MnCuP (P4₂22) | HSE | volume: 16 Å³ per atom
ScTi₂Co₄Sn (I4/mmm) | r²SCAN | volume: 14 Å³ per atom
SrMn₃O₄ (I4̄2m) | r²SCAN+U | volume: 14 Å³ per atom
SrSc₂ThO₆ (Pmc2₁) | r²SCAN | volume: 13 Å³ per atom
LaTaO₄ (I4₁/a) | r²SCAN | volume: 14 Å³ per atom [measured: LaTaO4 (Cmc21): volume = 13.61 Å³/atom (diffraction)]
Mg2TiO3(TeO3) (P-3) | r²SCAN+rVV10 | volume: 12 Å³ per atom
LaNi₂B₃ (C2/m), spin polarization neglected | r²SCAN | volume: 12 Å³ per atom
PdP2O6 (Pmna) | r²SCAN | volume: 14 Å³ per atom [measured: volume = 13.41 Å³/atom (diffraction)]
Mn₃ZnGa (I4mm) | r²SCAN | volume: 14 Å³ per atom
Pt₅P₂ (C2/c) | GGA-PBE | volume: 17 Å³ per atom
K2HfSe3 (Cmcm) | GGA-PBE | volume: 33 Å³ per atom
Ti4NbGaTe2 (C2/m) | r²SCAN | volume: 18 Å³ per atom
VOF3 (Pmm2) | r²SCAN+D4 | volume: 20 Å³ per atom [measured: VOF3 (P21/c): volume = 13.02 Å³/atom (183 K, diffraction)]
Cs3NiCl5 (Cmcm) | r²SCAN+U | volume: 32 Å³ per atom
Sr2Mn4SbP3 (P4mm) | r²SCAN+rVV10 | volume: 21 Å³ per atom
Rb₂AuSn (Cmcm) | r²SCAN | volume: 42 Å³ per atom
Li₂VF₅ (C2/c) | r²SCAN+U | volume: 10 Å³ per atom
TbCl₂F (C2/c) | r²SCAN | volume: 21 Å³ per atom
Cd2Cr2O5 (C2/m) | r²SCAN+U | volume: 12 Å³ per atom
NiFeO(PO₄) (C2/c) | r²SCAN | volume: 11 Å³ per atom [measured: NiFeO(PO4) (Pnma): volume = 10.75 Å³/atom (diffraction)]
C15 ZrNi₂ | GGA-PBE | volume: 14 Å³ per atom [measured: volume = 13.84 Å³/atom (diffraction)]
double perovskite Ba₂InSbO₆ | GGA-PBE | volume: 15 Å³ per atom
KFeH3 (P63/mmc) | r²SCAN | volume: 13 Å³ per atom
Tl₂Fe₂Cr₂O₁₁ (R3m) | r²SCAN+U | volume: 14 Å³ per atom
Sr₂CoMnO₆ (Fm3̄m) | r²SCAN+U | volume: 11 Å³ per atom
ordered Hg₀.₈Cd₀.₂ (P2₁3) | r²SCAN | volume: 26 Å³ per atom
ZnMnO2(OH)2 (Pm) | r²SCAN+rVV10 | volume: 9 Å³ per atom
Li₂Ga₇ (R3m) | r²SCAN | volume: 19 Å³ per atom
AgBaSeF (P4/nmm) | r²SCAN | volume: 22 Å³ per atom
NaTl₂FeF₆ (Fm3̄m) | r²SCAN+U | volume: 15 Å³ per atom
Sr₂NiSi (P6₃/mmc) | r²SCAN | volume: 31 Å³ per atom
PBrCl₄ (P4̄3m) | rev-vdW-DF2 | volume: 32 Å³ per atom